r2SCAN+D4 gives C4H21NO6 [P2_1/m] a volume of 7.7 Å^3/atom. As measured, it has a volume of 8.33 Å³/atom (150 K, diffraction).

WC gives Ni3S4 [Fd-3m] a N(E) within ~0.4 eV of E_F of 0.625 states/eV per atom.

PET-MAD-S 1.6 (machine-learned potential) gives AgAuTi6 [Pm-3] a volume of 16.7 Å^3/atom.

HSE predicts that AuBa2Rh [R3m] has a N(E) within ~0.2 eV of E_F of 0.509 states/eV per atom.

r2SCAN-L predicts that Mg3Pb5S8 [R3m] (remark: doubtful: it includes the strain energy of another functional's geometry) has an E_form of -0.87 eV atom⁻¹.

SevenNet-l3i5 (machine-learned potential) gives WPt4 [I4/m] an incompressibility of 287 GPa.

rev-vdW-DF2 gives Br6HgMn [C2/m] an E_form of -0.68 eV atom⁻¹.

N12 predicts that AgAl2S4 [P-42m] (+0.5% biaxial strain in the (001) plane) has a volume of 21.5 Å^3/atom.